| formula | space group | case | method | remark | result | expt. |
|---|---|---|---|---|---|---|
| NiAuSn8 | C222 | (010) surface, 17.1 Å film | DFT (PBEsol) | - | E_vac − EF 4.0 eV | - |
| HgCd₂S₂Se | P3m1, No. 156 | (112̄0) surface plane, 6.3 Å thick film | HSE06 hybrid DFT | - | electron affinity (EA) 3.9 eV | - |
| VOCl | Pmmn, No. 59 | sheet, layer count 2 | rev-vdW-DF2 | - | total magnetic moment per atom 0.7 Bohr magnetons per atom | - |
| CrOBr | Pmmn, No. 59 | - | rev-vdW-DF2 | - | lattice constant a 3.286 Å; b 3.852 Å; cell length c 8.237 Å; D_calc 4.711 g/cm^3; mean nearest-neighbour distance 2.140 Å; mean interlayer spacing ⟨d⟩ 8.237 Å | a = 3.232, b = 3.863, c = 8.36 Å (diffraction, on the paper's own axes) |
| PdNiSi | P31m, No. 157 | Sn(Si) (next to 3 Ni and 6 Pd), on 1 of 9 sublattice sites | DFT (PBE) | - | average DOS within approximately ±0.4 eV of the Fermi level 0.234 states/eV per atom | - |
| tetragonal WSi₂ | I4/mmm, No. 139 | (001) surface plane, 3.9 Å thick film | r2SCAN+SOC | - | average DOS within approximately ±0.2 eV of the Fermi level 0.902 states/eV per atom | - |
| Ga2AlAsSb2 | Imm2 | (100) surface, 8.6 Å film | HSE06@PBE | - | computed band gap 1.0 eV | - |
| In₂Ga₂SSe₃ | Cm, No. 8 | sheet, 1 monolayer | DFT-LDA | doubtful | electron affinity (EA) 4.4 eV | - |
| MgCdTe₂ | R3m, No. 160 | (112̄0) surface plane, 9.3 Å thick film | DFT (PBE) | - | ionization potential (IP) 5.6 eV | - |
| Al₂In₂PAs₃ | Amm2, No. 38 | - | HSE06 hybrid DFT | - | computed band gap 1.7 eV | - |
| Li₂PdH₄ | I4/mmm, No. 139 | (101) surface plane, 14.7 Å thick film | HSE06 hybrid DFT | - | ionization potential (IP) 6.3 eV | - |
| MgCdGa₄O₈ | F4̄3m, No. 216 | neutral V(O) (next to 1 Cd and 3 Ga), 28-atom cell, μi = μi(pure element) | DFT (PBE) | - | formation energy 3.5 eV | - |
| PtNiGeSi | Pmn21 | Ag substituting for Pt, 1 in 8 | DFT (PBEsol) | - | average DOS within approximately ±0.4 eV of the Fermi level 0.311 states/eV per atom | - |
| LaYNb2O8 | C2 | - | LAK | doubtful: it includes the strain energy of another functional's geometry | E_f -3.6 eV atom⁻¹ | - |
| Ga₂NP | R3m, No. 160 | S(N), on 1 of 7 sublattice sites | DFT-LDA | - | average DOS within approximately ±0.4 eV of the Fermi level 0.101 states/eV per atom | - |
| Fe₂CoNi | Imm2, No. 44 | - | r2SCAN meta-GGA | - | computed band gap 0.0 eV | - |